At the MACE-MPA-0 (machine-learned potential) level, the Ni-Fe-Co compound Ni8FeCo in No. 65 shows a cell volume per atom of 11.0 Å^3/atom.

According to EAM (force field), the Co-Fe compound Co3Fe in No. 194 has a cell volume per atom of 11.2 Å^3/atom.

According to PET-OMAD-S (machine-learned potential), Mg2Pt4B (magnesium platinum boride) in No. 65 ((001) biaxial strain, ε = -3%) has a cell volume per atom of 14.2 Å^3/atom.

At the MACE-MPA-0+D3(BJ) (machine-learned potential) level, Sr2CuZn2Sb3 (strontium copper zinc antimonide) in No. 194 (external pressure of 1.5 GPa) shows a cell volume per atom of 25.1 Å^3/atom.

According to GFN1-xTB (tight binding), In5AsAlP7 in No. 160 ((0001) biaxial strain, ε = -3%) has a cell volume per atom of 23.8 Å^3/atom.

According to PET-OMat-S (machine-learned potential), ilmenite-type ZnTiO3 in No. 148 (uniaxial strain ε = -1% along [0001]) has a cell volume per atom of 10.6 Å^3/atom.

According to MACE-MPA-0 (machine-learned potential), GdBi2O4Cl in No. 123 ((001) biaxial strain, ε = -2%) has a cell volume per atom of 17.2 Å^3/atom. As measured, unstrained GdBi2O4Cl (P4/mmm) has a volume of 16.75 Å³/atom (diffraction).

At the r2SCAN level, Rb2K2AgAuP2 in No. 6 ((010) biaxial strain, ε = -0.75%) shows a cell volume per atom of 29.4 Å^3/atom.